DFT results

Compound  Symmetry  Case  measured  Functional  Remark  Result
Ga2AlN3  Cm  +3% [100] uniaxial strain  Ga2AlN3 (alloy, P63mc): band gap 4.09 eV (film, photoluminescence peak)  HSE06@PBE  -  calculated electronic band gap 3.64 eV
W2MoO9  Cmmm  (001) biaxial strain, ε = -2.25%  -  PET-MAD-S 1.6 (machine-learned potential)  -  volume per atom 14.3 Å³/atom
Pb2Hf2P3Cl3  P-6m2  -  -  PET-MAD-S 1.6 (machine-learned potential)  -  lowest zone-center optical phonon frequency (negative if imaginary) -77.97 cm⁻¹
silver nickel oxide (AgNiO2)  Cmcm  -  -  LDA  -  calculated electronic band gap 0.00 eV
ditantalum pentoxide (Ta2O5)  Cmmm  (001) biaxial strain, ε = -0.8%  -  MACE-MPA-0+D3(BJ) (machine-learned potential)  -  ΔE vs. the undeformed cell 2.972 meV atom⁻¹; mean in-plane stress σ_∥ (positive = tensile) -4.324 GPa
CaPt5  P6/mmm  +2% biaxial strain in the (11-20) plane, other dimensions held  -  PBEsol  -  mean distance to the closest neighbouring atom 2.753 Å; shortest Pt–neighbor distance in the first coordination shell 2.657 Å; longest center-to-vertex distance in the Pt coordination polyhedron 2.722 Å
Ca2BVO6  R3  -  -  PET-OMat-S (machine-learned potential)  -  lowest zone-center optical phonon frequency (negative if imaginary) 115.7 cm⁻¹
HfTa2C3  Immm  (001) biaxial strain, ε = -1.5%  -  LDA  -  DOS within ~0.2 eV of E_F 0.275 states/eV per atom; ΔE vs. the undeformed cell 12.10 meV atom⁻¹; mean in-plane stress σ_∥ (positive = tensile) -11.25 GPa
elpasolite Cs2LiLaCl6  Fm-3m  -  a = 10.724 Å (elpasolite (cubic K2NaAlF6 type), powder X-ray diffraction); Cs2LiLaCl6 (elpasolite, Fm-3m): density 3.3 g/cm³ (single crystal, Ce-doped)  PBEsol  -  length of lattice vector a 10.59 Å; mass density 3.493 g cm⁻³; mean distance to the closest neighbouring atom 2.810 Å; shortest La–neighbor distance in the first coordination shell 2.741 Å; longest center-to-vertex distance in the La coordination polyhedron 2.741 Å
ZrRe2Mo  P2/m  at 10 GPa  -  WC  -  DOS within ~0.2 eV of E_F 0.637 states/eV per atom; avg. Fermi velocity v_F 5.720 10⁵ m/s
lithium beryllium silicate (Li2BeSiO4)  C222_1  (001) biaxial strain, ε = -1.5%  unstrained Li2BeSiO4 (Pc): volume 8.88 Å³/atom (diffraction)  PBEsol  -  volume per atom 8.9 Å³/atom
Fe2AlB2  Cmmm  (100) biaxial strain, ε = +1%  unstrained Fe2AlB2 (Cmmm): volume 9.28 Å³/atom (diffraction)  SevenNet-l3i5 (machine-learned potential)  -  volume per atom 9.3 Å³/atom
gallium monotelluride (GaTe)  -  2D sheet, in-plane ε_xx = ε_yy = +1%  -  PBE  -  electron effective mass 0.27 m_e
Sn3PbO4  -  2D sheet, uniaxial ΔL/L_0 = +0.8% along the in-plane direction orthogonal to a shortest lattice vector  -  PET-MAD-S 1.6 (machine-learned potential)  -  lowest zone-center optical phonon frequency (negative if imaginary) 63.36 cm⁻¹
cubic hafnium(IV) oxide  -  -  density 10.3 g/cm³ (fluorite, high-temperature phase), a = 5.11 Å (cubic)  PBE  -  mass density 10.71 g cm⁻³; mean distance to the closest neighbouring atom 2.196 Å; length of lattice vector a 5.072 Å; minimum nearest-neighbour distance for Hf 2.196 Å
RuW7  Im-3m  +1.6% [111] uniaxial strain  -  CHGNet 0.3.0 (machine-learned potential)  -  volume per atom 16.0 Å³/atom
SnSi2  P-3m1  -  -  PET-OMAD-S (machine-learned potential)  -  E_form 0.16 eV atom⁻¹
AuPdSn2  P-3m1  -  -  PBEsol  -  volume per atom 20.9 Å³/atom
Sr4Fe4O11  Cmmm  -2% [001] uniaxial strain  unstrained Sr4Fe4O11 (Cmmm): volume 12.17 Å³/atom (diffraction)  PBEsol  -  volume per atom 11.4 Å³/atom
ScBN2  P-6m2  -  -  rev-vdW-DF2  -  E_form 0.19 eV atom⁻¹
rutile GeO2  P42/mnm  +2% uniaxial strain along [001]  -  PBE  -  directionally averaged hole effective mass (harmonic mean) 1.249 m_e; ΔE vs. the undeformed cell 4.300 meV atom⁻¹; σ (uniaxial, tension positive) 6.852 GPa
Hf2Zr3O10  I4/mmm  (001) biaxial strain, ε = +2.4%  -  PBEsol  -  length of lattice vector a 3.655 Å; length of lattice vector c 25.03 Å; mass density 7.852 g cm⁻³; mean distance to the closest neighbouring atom 2.212 Å; shortest Zr–neighbor distance in the first coordination shell 2.218 Å; longest center-to-vertex distance in the Zr coordination polyhedron 2.220 Å
Mg3Zn5O8  Pm  +2% [001] uniaxial strain  -  PW91  -  directionally averaged hole effective mass (harmonic mean) 0.746 m_e
Al2InGaSe6  P-3m1  -  -  optB88-vdW  -  volume per atom 25.0 Å³/atom
α2-trititanium aluminide  -  +0.5% [0001] uniaxial strain  unstrained Ti3Al (P63/mmc): volume 16.72 Å³/atom (300 K, diffraction)  PET-OMAD-S (machine-learned potential)  -  volume per atom 16.2 Å³/atom
cubic cesium calcium tribromide  -  at 3 GPa  -  r2SCAN  -  volume per atom 33.6 Å³/atom
NbTaSeTe3  P3m1  -  -  rev-vdW-DF2  -  volume per atom 25.7 Å³/atom
Pd4GeSi  P-6m2  -  -  PBEsol  doubtful: it includes the strain energy of another functional's geometry  E_form -0.49 eV atom⁻¹
Zn2SSe  P-4m2  +2.4% biaxial strain in the (110) plane  -  r2SCAN  -  calculated electronic band gap 1.84 eV
indium monobromide (InBr)  Cmcm  -  density 4.96 g/cm³ (orthorhombic, 298 K), a = 4.46, b = 12.39, c = 4.73 Å (diffraction, on the paper's own axes)  PBEsol  -  mass density 5.342 g cm⁻³; mean distance to the closest neighbouring atom 2.985 Å; length of lattice vector a 4.473 Å; b-axis length 12.03 Å; length of lattice vector c 4.498 Å; mean distance between the bromine site and the 5 closest atoms 3.171 Å
lead zirconate titanate 50/50 (Pb2ZrTiO6)  R3m  -  -  LDA  doubtful: it includes the strain energy of another functional's geometry  total energy with respect to the P4/mmm structure -43.48 meV atom⁻¹
RbNaHI  P4mm  -1% [001] uniaxial strain  -  r2SCAN  -  calculated lowest direct band-gap energy E_dir 4.101 eV